Computed values

AlCuSe2 (space group R-3m) | PBEsol | volume per atom: 21.7 Å³ per atom [expt.: AlCuSe2 (I-42d): volume = 21.54 Å³/atom (diffraction)]
half-Heusler GeHfPt, +2.4% strain applied along the [001] axis | AM05 | hole effective mass m_h* harmonically averaged over directions: 0.311 m_e